r²SCAN predicts that cubic Zr4Fe2N [Fd-3m] has a chroma C* of 5, a lightness L* of 78.6, a redness a* of 0.00, a yellowness b* of 5, a least plasma energy over polarisations of 0.92 eV and a ratio of the second-greatest to the greatest of the three principal plasma energies of 0.76. PBE0 predicts that monoclinic ZrO2 [P21/c] has a static dielectric constant of 19.2. As measured, ZrO2 (P21/c) has a static permittivity of 25 (monoclinic). r2SCAN+rVV10 gives trigonal Bi4In2S9 [P-3c1] a density of 5.88 g/cm³, an energy above competing phases of 69 meV/atom and a cohesive energy of 3.37 eV/atom. r2SCAN+rVV10 predicts that tetragonal Tl2SnTeSe4 [I4/mcm] has a shear modulus of 14 GPa and a Young's modulus of 36 GPa. time-dependent r2SCAN predicts that rhombohedral Ba2BiIrO6 [R-3] has a main peak of electron energy loss by TDDFT of 27.1 eV. anisotropic Eliashberg theory in PBEsol predicts that orthorhombic Sc2SbO [Pmmn] (remark: relaxed again into space group P4/nmm) has a superconducting temperature by anisotropic Eliashberg theory of 0.1 K. r²SCAN predicts that BaCaSn [Pnma] has a density of 4.30 g/cm³, an energy above competing phases of -58 meV/atom and a cohesive energy of 3.29 eV/atom. HSE06 with spin-orbit coupling where it matters, over all directions predicts that tetragonal antimony trichloride difluoride [I-4] has an electron effective mass of 0.78 m_e. r²SCAN predicts that hexagonal CaGaGe [P63/mmc] has a volume of 22.1 Å³/atom. In experiments on it, the volume is 22.31 Å³/atom (diffraction). r2SCAN+U predicts that tetragonal NiGaCrO4 [P4122] has a bulk modulus of 214 GPa. r2SCAN+rVV10 predicts that tetragonal GaSI [I41/a] has a formation energy of -0.72 eV/atom. r2SCAN+rVV10 predicts that the (001) facet of tetragonal AgIn3P2Te2 [P-4m2] has an ionization potential of 5.41 eV. HSE06 gives tetragonal CuCrTeO6 [P42nm] a free path beyond which half of the heat is carried at 300 K by the Boltzmann equation in HSE06 of 88.5 nm and a share of the heat-carrying phonons' scattering that is by four-phonon collisions at 300 K by the Boltzmann equation in HSE06 of 4.9 %. r2SCANh predicts that orthorhombic BaNb6O16 [Amm2] has a formation energy of -2.97 eV/atom. HSE06, with r2SCAN's spin-orbit correction predicts that tetragonal BiAlSeCl4 [I-4] has a theoretical band gap in the photodiode of 2.20 eV. optB86b-vdW predicts that orthorhombic La2NBr2F [Ibam] has a volume of 21.7 Å³/atom.